{"formula": "HfZrC2", "sg": "Pmmn", "xc": "DFT-PBEsol", "electronic DOS in a window of about ±0.4 eV centered on the Fermi energy [states/eV per atom]": 0.150}
{"formula": "In5AlTe3Se3", "case": "isolated sheet", "xc": "MACE-MPA-0+D3(BJ) (machine-learned potential)", "formation energy [eV atom⁻¹]": -0.33}
{"formula": "Ge2N2O", "sg": "Cmc2_1, no. 36", "xc": "DFT-PBE", "a-axis lattice constant [Å]": 9.459, "b [Å]": 5.849, "lattice constant c [Å]": 5.193, "ρ [g/cm^3]": 4.375, "average nearest-neighbor distance [Å]": 1.817, "minimum atomic pair distance r_min [Å]": 1.794, "measured": "a = 9.312, b = 5.755, c = 5.105 Å (diffraction, on the paper's own axes)"}
{"formula": "ordered W0.5Mo0.5Te2", "sg": "P-6m2, no. 187", "case": "under -1.5% of biaxial strain in the (0001) plane", "xc": "DFT (LDA)", "computed largest energy gap near the Fermi level [eV]": 0.681, "computed HOMO-LUMO gap [eV]": 0.681}
{"formula": "YMnAl", "sg": "P4/nmm", "xc": "PET-OMat-S (machine-learned potential)", "formation energy [eV atom⁻¹]": -0.21}
{"formula": "ordered Mg0.5Zn0.5Te", "sg": "P-4m2, no. 115", "xc": "GLLB-SC", "orientationally averaged effective hole mass (harmonic average) [m_e]": 0.339}
{"formula": "fcc Al(0 0 1) slab", "case": "6.0 Å film", "xc": "DFT (LDA)", "average nearest-neighbor distance [Å]": 2.817, "z_max − z_min of the slab's atomic positions [Å]": 4.123, "minimum atomic pair distance r_min [Å]": 2.817}
{"formula": "CaCo2As2", "sg": "I4/mmm", "xc": "DFT (LDA)", "electronic DOS in a window of about ±0.2 eV centered on the Fermi energy [states/eV per atom]": 0.657, "spin polarization ratio near the Fermi energy [%]": 14.81, "largest atomic spin magnetic moment [μB]": 0.571, "measured": "ordered moment 0.37 μB (for Co, 10 K, saturation magnetisation)"}
{"formula": "Zn2CdS3(1 0 0) slab", "sg": "I-4m2, no. 119", "case": "5.9 Å film", "xc": "DFT (LDA)", "computed band gap [eV]": 2.22}
{"formula": "Ga3AsSb2", "sg": "Cm", "case": "In substituting for Ga (next to 2 As and 2 Sb), 1 in 15", "xc": "MS2", "computed largest energy gap near the Fermi level [eV]": 0.259, "computed HOMO-LUMO gap [eV]": 0.259}
{"formula": "MgVAs2", "sg": "P63/mmc", "case": "Au substituting for Mg, 1 in 8", "xc": "DFT-PBE", "electronic DOS in a window of about ±0.4 eV centered on the Fermi energy [states/eV per atom]": 0.424, "spin polarization ratio near the Fermi energy [%]": -3.09, "cell spin magnetic moment [μB]": 6.686, "largest atomic spin magnetic moment [μB]": 0.903}
{"formula": "MoW2Nb(0 1 0) slab", "sg": "Cmm2, no. 35", "case": "4.5 Å film", "xc": "DFT-PBEsol", "average nearest-neighbor distance [Å]": 2.570, "z_max − z_min of the slab's atomic positions [Å]": 2.384, "minimum atomic pair distance r_min [Å]": 2.507}
{"formula": "TiSi", "sg": "Cmmm", "case": "(010) surface, 10.3 Å film", "xc": "DFT-r2SCAN", "electronic DOS in a window of about ±0.2 eV centered on the Fermi energy [states/eV per atom]": 0.676}
{"formula": "AlIn5P6", "sg": "Pmm2, no. 25", "xc": "DFT-PBEsol", "cell volume per atom [Å3/atom]": 24.5}
{"formula": "GeSiCSn(11-20) slab", "sg": "P3m1, no. 156", "case": "7.5 Å film", "xc": "PW91", "E_vac − E_CBM [eV]": 4.43}
{"formula": "SnHfPb2Ag4Se8", "sg": "C2, no. 5", "xc": "DFT-PBEsol", "orientationally averaged effective hole mass (harmonic average) [m_e]": 0.726}